Simulation summary

compound & space group & case & theory & remark & result & observed \\
\hline
c-Zr$_3$N$_4$ & I$\bar{4}$3d, No. 220 & -2% biaxial strain in the (001) plane & PET-OMat-S (machine-learned potential) & - & volume 10.9 Å³ per atom & unstrained Zr3N4 (I-43d): volume = 10.94 Å³/atom (diffraction) \\
Ti4Pt4In2BiSb & I-4 & +1.5% uniaxial strain along [110] & r2SCAN meta-GGA & doubtful & static dielectric constant 26.2 & - \\
GeAs$_2$Te$_4$ & R$\bar{3}$m, No. 166 & - & HLE17 & - & computed band gap 0.47 eV & - \\
Be$_2$Hg$_4$TeSe$_5$ & Cm, No. 8 & -1.5% biaxial strain in the (001) plane & HSE06 hybrid DFT & - & computed smallest direct gap 1.024 eV; energy relative to the unstrained cell 4.118 meV/atom; mean in-plane stress, positive in tension -1.753 GPa & - \\
alpha-AuO$_2$F$_6$ & - & at 2 GPa & r2SCAN+D3(BJ)-ATM & - & net magnetic moment 0.11 μB per atom & - \\
MgLa$_2$Y & P4/mmm, No. 123 & - & PET-OMAD-S (machine-learned potential) & doubtful: it relaxed to a cell whose proportions differ from the given one's by over 8% & formation energy 0.02 eV per atom & - \\
Y$_4$SiGe$_3$O$_{14}$ & Pm, No. 6 & - & r2SCAN meta-GGA & - & mean electron effective mass 0.51 electron masses & - \\
CdMgSSe$_{2}$TeZn$_{2}$ & #6 & - & HSE06 hybrid DFT & - & computed band gap 1.80 eV & - \\